CaF2-type CoSi2 by rev-vdW-DF2 → near-Fermi-level density of states (DOS, window half-width ≈ 0.2 eV) 0.352 states/eV per atom, mean magnitude of the group velocity on the Fermi surface 7.328 10⁵ m/s
HfTi2V2N5 in R-3m by DFT (PBEsol) → near-Fermi-level density of states (DOS, window half-width ≈ 0.2 eV) 0.496 states/eV per atom
shandite-type Rh3Pb2Se2 by DFT (PBEsol) → near-Fermi-level density of states (DOS, window half-width ≈ 0.2 eV) 0.467 states/eV per atom, temperature of fusion (T_fus) 1055 K; vs experiment: melting point = 1121 K (powder, DTA peak in sealed silica ampoule)
Ge2SiC in Pmm2, no. 25, at 9 gigapascals by vdW-DF-cx → near-Fermi-level density of states (DOS, window half-width ≈ 0.2 eV) 0.133 states/eV per atom
In2Cu in Fm-3m, no. 225, under uniaxial strain of +1.6% in the [001] direction, other dimensions fixed by DFT-LDA → near-Fermi-level density of states (DOS, window half-width ≈ 0.2 eV) 0.333 states/eV per atom, mean magnitude of the group velocity on the Fermi surface 12.88 10⁵ m/s, strain energy 2.304 meV per atom, uniaxial stress (+ tensile, − compressive) 2.065 GPa
SnSTe in P21/m, no. 11, under biaxial strain of +2% in the (010) plane by r²SCAN+D3(BJ)-ATM → near-Fermi-level density of states (DOS, window half-width ≈ 0.2 eV) 0.221 states/eV per atom
Ti4C3N in Pm-3m, +1.5% uniaxial strain along [001] by DFT (PBE) → near-Fermi-level density of states (DOS, window half-width ≈ 0.2 eV) 0.222 states/eV per atom
IrCoPdSi6 in P3m1, at 4.5 GPa by DFT (PBE) → near-Fermi-level density of states (DOS, window half-width ≈ 0.2 eV) 0.238 states/eV per atom
D022 VAl3 in I4/mmm, no. 139 by RPBE (remark: doubtful) → near-Fermi-level density of states (DOS, window half-width ≈ 0.2 eV) 0.213 states/eV per atom
Ni2AgCuSn4 in P2/m, no. 10 by DFT (PBE) → near-Fermi-level density of states (DOS, window half-width ≈ 0.2 eV) 0.403 states/eV per atom
bcc Mo, at 6 gigapascals by DFT (PBE) → near-Fermi-level density of states (DOS, window half-width ≈ 0.2 eV) 0.617 states/eV per atom, mean magnitude of the group velocity on the Fermi surface 8.020 10⁵ m/s
Mg2AgZn in Fm-3m, no. 225 by DFT (PBE) → near-Fermi-level density of states (DOS, window half-width ≈ 0.2 eV) 0.285 states/eV per atom, mean magnitude of the group velocity on the Fermi surface 12.43 10⁵ m/s, G_VRH 22.93 GPa, Young's modulus (Voigt–Reuss–Hill average) 60.64 GPa, elastic stiffness coefficient c11 66.48 GPa, elastic stiffness coefficient c12 51.93 GPa
ZnInAl in P4mm by DFT (PBEsol) → near-Fermi-level density of states (DOS, window half-width ≈ 0.2 eV) 0.363 states/eV per atom, elastic stiffness coefficient c11 71.87 GPa, elastic stiffness coefficient c12 41.97 GPa, elastic stiffness coefficient c13 50.32 GPa, elastic stiffness coefficient c33 109.9 GPa, elastic stiffness coefficient c44 -1.82 GPa
WMoIrPt in Pmm2 by rSCAN → near-Fermi-level density of states (DOS, window half-width ≈ 0.2 eV) 0.484 states/eV per atom, mean magnitude of the group velocity on the Fermi surface 5.666 10⁵ m/s
Co3Ni4Cu3 in P3m1, no. 156 by r2SCAN meta-GGA → near-Fermi-level density of states (DOS, window half-width ≈ 0.2 eV) 0.738 states/eV per atom, max. atomic spin moment m_s 2.021 μ_B
CoNiSi in F-43m, no. 216 by DFT-LDA → near-Fermi-level density of states (DOS, window half-width ≈ 0.2 eV) 1.462 states/eV per atom, mean magnitude of the group velocity on the Fermi surface 2.101 10⁵ m/s, spin polarization P close to the Fermi level -50.63 %, max. atomic spin moment m_s 0.662 μ_B
HfN in P63/mmc by DFT (PBEsol) → near-Fermi-level density of states (DOS, window half-width ≈ 0.2 eV) 0.257 states/eV per atom
W3Ti2Al4 in C222, no. 21 by DFT (PBEsol) → near-Fermi-level density of states (DOS, window half-width ≈ 0.2 eV) 0.771 states/eV per atom
CuGaTe2 in I41/amd, no. 141 by PBEsol+D3(BJ) → near-Fermi-level density of states (DOS, window half-width ≈ 0.2 eV) 0.518 states/eV per atom
rock salt TiC in Fm-3m, no. 225, at 2 gigapascals by DFT (PBEsol) → near-Fermi-level density of states (DOS, window half-width ≈ 0.2 eV) 0.152 states/eV per atom, mean magnitude of the group velocity on the Fermi surface 5.615 10⁵ m/s
Hf3ScN4 in Pm-3m, on the lattice of Hf3TiN4 by DFT (PBEsol) → near-Fermi-level density of states (DOS, window half-width ≈ 0.2 eV) 0.247 states/eV per atom
IrCu in Cmmm, on the lattice of CoCu by DFT (PBEsol) → near-Fermi-level density of states (DOS, window half-width ≈ 0.2 eV) 0.860 states/eV per atom, mean magnitude of the group velocity on the Fermi surface 4.491 10⁵ m/s
Ti in Im-3m by LDA (VWN) → near-Fermi-level density of states (DOS, window half-width ≈ 0.2 eV) 2.291 states/eV per atom, mean magnitude of the group velocity on the Fermi surface 2.992 10⁵ m/s
Ti5C2N3 in R-3m, no. 166, ε_biax = -3% in the (0001) plane, all other strains zero by DFT-LDA → near-Fermi-level density of states (DOS, window half-width ≈ 0.2 eV) 0.291 states/eV per atom, strain energy 42.38 meV per atom, direction-averaged in-plane stress σ_ip (positive for tension) -26.05 GPa
TiMoAl4 in Amm2, no. 38, under biaxial strain of -1% in the (010) plane by RPBE → near-Fermi-level density of states (DOS, window half-width ≈ 0.2 eV) 0.660 states/eV per atom
Cu2IrGa in Fm-3m, no. 225, at 15 gigapascals by DFT-LDA → near-Fermi-level density of states (DOS, window half-width ≈ 0.2 eV) 0.420 states/eV per atom, mean magnitude of the group velocity on the Fermi surface 7.167 10⁵ m/s
α-AuO2F6, at 2 gigapascals by rev-vdW-DF2 → near-Fermi-level density of states (DOS, window half-width ≈ 0.2 eV) 0.931 states/eV per atom
Si2CGe in Pm, no. 6, at 3 gigapascals by SCAN → near-Fermi-level density of states (DOS, window half-width ≈ 0.2 eV) 0.057 states/eV per atom
CdCoAsCl in R3m, no. 160, at 1 gigapascals by DFT (PBEsol) → near-Fermi-level density of states (DOS, window half-width ≈ 0.2 eV) 0.464 states/eV per atom, mean magnitude of the group velocity on the Fermi surface 2.585 10⁵ m/s
Ti2CGe MAX phase in P63/mmc, no. 194, +3% uniaxial strain parallel to [0001] by r2SCAN meta-GGA (remark: doubtful) → near-Fermi-level density of states (DOS, window half-width ≈ 0.2 eV) 0.394 states/eV per atom
TiSe in P63/mmc, no. 194, ε_biax = +2.4% in the (0001) plane, all other strains zero by WC → near-Fermi-level density of states (DOS, window half-width ≈ 0.2 eV) 0.683 states/eV per atom
FeCo2Pt in P2/m, no. 10, +2.25% shear, axes [010] and [100] by DFT (PBEsol) → near-Fermi-level density of states (DOS, window half-width ≈ 0.2 eV) 0.913 states/eV per atom, mean magnitude of the group velocity on the Fermi surface 2.967 10⁵ m/s, spin polarization P close to the Fermi level -59.69 %, max. atomic spin moment m_s 2.660 μ_B, strain energy 2.421 meV per atom, σ_shear 2.859 GPa